Calculated properties

At the DFT-r2SCAN level, the strontium manganese oxide SrMnO3 [Pnma] shows a V/N of 12.5 Å3/atom. In experiments on SrMnO3 (P63/mmc), the volume is 11.64 Å³/atom (diffraction). At the DFT-r2SCAN level, the lutetium scandium aluminum oxide Lu5ScAl6O18 [Pmc21] shows a V/N of 9.8 Å3/atom.